{"formula": "orthopyroxene magnesium metagermanate", "case": "(001) in-plane biaxial strain of -1.5%", "xc": "PET-OMAD-S (machine-learned potential)", "mean atomic volume [Å^3/atom]": 11, "measured": "unstrained MgGeO3 (C2/c): volume 10.88 Å³/atom (293 K, diffraction)"}
{"formula": "AgF6LiRb", "sg": "#163", "xc": "PET-MAD-S 1.6 (machine-learned potential)", "mean atomic volume [Å^3/atom]": 17}
{"formula": "HfReS6Sn", "sg": "#156", "xc": "r2SCAN+rVV10", "mean atomic volume [Å^3/atom]": 22}
{"formula": "Ru2CuAl6", "sg": "C2/c", "case": "-1% uniaxial strain along [010]", "xc": "PBEsol", "mean atomic volume [Å^3/atom]": 16}
{"formula": "CSe2 (carbon diselenide)", "sg": "#62", "xc": "r2SCAN+D3(BJ)", "mean atomic volume [Å^3/atom]": 29}
{"formula": "Fe5S8V", "sg": "#6", "case": "at a pressure of 10 GPa", "xc": "PET-OMat-S (machine-learned potential)", "mean atomic volume [Å^3/atom]": 14}
{"formula": "Co2V", "sg": "#227", "xc": "PBEsol", "mean atomic volume [Å^3/atom]": 11}
{"formula": "AgCl6RbSi", "sg": "#149", "xc": "PBEsol", "mean atomic volume [Å^3/atom]": 29}